Simulation summary

arsenic(III) selenide (C2/m), Sc atom occupying an As lattice site (6-fold site), 1-in-12 replacement | DD-RSH-CAM | calculated maximum bandgap in the neighbourhood of the Fermi energy 1.114 eV | calculated energy gap between occupied and unoccupied states 1.114 eV [measured: undoped As2Se3 (amorphous): optical gap 1.8 eV (bulk glass)]
AgMg3Ba4 (P4/mmm), In atom occupying a Mg lattice site (14-fold site), 1-in-12 replacement | PET-MAD-S 1.6 (machine-learned potential) | substitution energy E_sub -1.09 eV
InCdAu8Sb6 (Immm) | PET-OMat-S (machine-learned potential) | atomic volume 23.7 Å^3/atom
Cu2Au (I4_1/amd), (001) surface, 17.2 Å thick | r²SCAN | nearest-neighbor distance averaged over all atoms 2.605 Å | separation of the film's two opposite outermost atomic planes 15.25 Å | minimum atomic pair distance r_min 2.545 Å
Mo2WS6 (Cm), isolated sheet, 2-layer-thick film | r²SCAN+D3(BJ) | direction-averaged hole mass m_h (harmonic mean) 1.145 m_0
CuClI (P-1), (100) surface, 16.2 Å film | r²SCAN | work function φ 6.24 eV
copper zinc tin sulfide (P-42m), neutral Sn vacancy, pure-element reservoirs, 32-atom supercell | r²SCAN | defect formation energy 3.40 eV
Ge3S2I2 (C2/m), isolated sheet, 1 ML | HISS+SOC | electron affinity χ 3.96 eV
Nb2TaTiN4 (P4mm), neutral Ti vacancy, pure-element reservoirs, 32-atom supercell | PET-MAD-S 1.6 (machine-learned potential) | defect formation energy 2.04 eV
Sc6As2S (C2/m) | r²SCAN | minimum atomic pair distance r_min 2.501 Å
Mo5B2P (Fmmm), C atom occupying a B lattice site, 1-in-8 replacement | rev-vdW-DF2 | D(E) averaged from about 0.4 eV below to about 0.4 eV above E_F 0.648 states/eV per atom
KAgReBr5Cl (P1) | MACE-MPA-0 (machine-learned potential) | S-wave velocity of the polycrystalline material 0.974 km/s | θ_D from elastic constants 99.53 K
Ga3Sc10As3 (P-62m), Zn atom occupying a Ga lattice site, 1-in-6 replacement | DFT-LDA (remark: doubtful: it includes the strain energy of another functional's geometry) | substitution energy E_sub 1.15 eV
Mn2MgF6 (R-3) | HSE12 | largest single-site spin moment (m_max) 4.415 Bohr magnetons
Ru2YGeSi (I4mm) | PET-OMat-S (machine-learned potential) | atomic volume 17.3 Å^3/atom
Au3Zr2Mg, (101)-oriented film, ~12 Å thick ({301} of the parent tetragonal lattice), outermost Au replaced by Cu | HISS | D(E) averaged from about 0.2 eV below to about 0.2 eV above E_F 0.595 states/eV per atom
ZnLa2Si (P2_1/m), (010) surface, 6.2 Å thick | r²SCAN | work function φ 2.84 eV
GaAgAuSc (F-43m), (110) surface, 9.2 Å thick | vdW-DF (remark: doubtful: it includes the strain energy of another functional's geometry) | surface energy 0.95 J m⁻²
HfTiCN (P4mm), B atom occupying a C lattice site (site 1 of 3), 1-in-12 replacement | r²SCAN | D(E) averaged from about 0.4 eV below to about 0.4 eV above E_F 0.277 states/eV per atom
La2Sr (P-3m1), (10-10) surface, 13.1 Å thick | HSE | D(E) averaged from about 0.2 eV below to about 0.2 eV above E_F 1.274 states/eV per atom
Zn4PdHf (P4/mmm), neutral Pd antisite on the Zn site (13-fold site), pure-element reservoirs, 24-atom supercell | WC (remark: doubtful: it includes the strain energy of another functional's geometry) | defect formation energy -1.00 eV
Co8ZrSc3 (R3m), Hf atom occupying a Sc lattice site (next to 12 Co, 1 Sc and 3 Zr), 1-in-9 replacement | HSE | D(E) averaged from about 0.4 eV below to about 0.4 eV above E_F 0.745 states/eV per atom
AuPd6Fe2 (Fmmm), neutral Pd vacancy (next to 2 Au, 2 Fe and 8 Pd), pure-element reservoirs, 27-atom supercell | r²SCAN+rVV10 (remark: doubtful: it includes the strain energy of another functional's geometry) | defect formation energy 1.57 eV
HfTa2Mn3 (P4/mmm), (110) surface, 4.3 Å film | r²SCAN+rVV10 | total magnetic moment per atom 0.96 μB per atom
Cd5SSeTe3 (R3m), (11-20) surface, 8.9 Å thick | r²SCAN | IP 5.74 eV
La2Pd4GaAl3 (C222) | OFR2 | D(E) averaged from about 0.4 eV below to about 0.4 eV above E_F 0.654 states/eV per atom
Pb2Ca2Te3S (I4/mmm) | GGA-PBEsol | ΔH_f -1.05 eV/atom
AuPt2Hf, (110)-oriented film, roughly 12 angstroms thick | r²SCAN | work function φ 4.81 eV
3R beta-CuCNS | vdW-DF-cx | calculated maximum bandgap in the neighbourhood of the Fermi energy 2.235 eV | calculated energy gap between occupied and unoccupied states 2.235 eV [measured: band gap 3.6 eV (beta, hexagonal (rhombohedral), powder, UV-visible absorption)]
RuMo (C2), (100) surface, 7.0 Å thick | GGA-PBEsol | work function φ 4.35 eV
Zr2ScP (Cmcm), Se atom occupying a P lattice site, 1-in-6 replacement | PET-MAD-S 1.6 (machine-learned potential) | substitution energy E_sub 0.27 eV
Ir3Sc5 (P-1) | r²SCAN | a-axis length 5.859 Å | length of lattice vector b 7.438 Å | cell length c 7.854 Å